Simulation summary

Q: What does Boltzmann equation in r2SCAN+rVV10 give for CsMgAlF6 (Imma)?
A: The fraction of the phonon thermal conductivity carried by interband tunneling at room temperature (r2SCAN BTE) is 19.91 %, the lattice thermal conductivity anisotropy ratio κ_max/κ_min at room temperature (BTE, r2SCAN) is 1.48, the minimum principal component of κph(300 K) from the BTE at the r²SCAN level is 2.07 W/m-K, the mean relative phonon linewidth at room temperature (BTE, r2SCAN) is 2.59 % and the direction-averaged lattice thermal conductivity κL at room temperature from dispersion-corrected r2SCAN is 2.53 W/m-K.

Task: estimate the DFT-r2SCAN result for the Ca3PdSi3 (20-1) surface (C2/m).
Answer: vacuum work function 2.42 eV

Q: What does DFT-HSE06 give for InSiS3 (P-31m)?
A: The electronic dielectric constant is 4.91, the wavenumber of the lowest optical phonon at the Γ point is 57 1/cm and the highest Γ-point phonon frequency including LO–TO splitting is 603 1/cm.

Task: estimate the r2SCAN+rVV10 result for Cs2SnSe3 (C2/m).
Answer: E_form -1.11 eV atom⁻¹

Task: estimate the DFT-r2SCAN result for Er4GeTe3 (Cmmm).
Answer: resistivity ρ at 300 K 32.8 μΩ-cm

Task: estimate the DFT-HSE06 result for Cs2NaSbBr6 (Fm-3m).
Answer: calculated VBM–CBM gap 3.17 eV

Task: estimate the DFT-HSE06 result for CsCuSe2 (P21/c).
Answer: calculated VBM–CBM gap 1.88 eV

Q: What does r2SCAN+rVV10 give for the ordered Mg0.2Zn0.8Te (11-20) surface (P3m1)?
A: The ionization energy is 5.58 eV.

Task: estimate the r2SCAN+rVV10 result for Ba6NiAg2 (P21/c).
Answer: average volume per atom 42.7 Å³/atom

Task: estimate the r2SCAN+rVV10 result for Ag2HgSiTe3S (Cm).
Answer: bulk modulus B 36 GPa

Task: estimate the DFT-r2SCAN result for ThCr2B6 (Immm).
Answer: average volume per atom 9.4 Å³/atom
Experimentally, it has a volume of 9.67 Å³/atom (diffraction).

Task: estimate the DFT-r2SCAN result for CaLaMgSbO6 (Pc).
Answer: average volume per atom 12.3 Å³/atom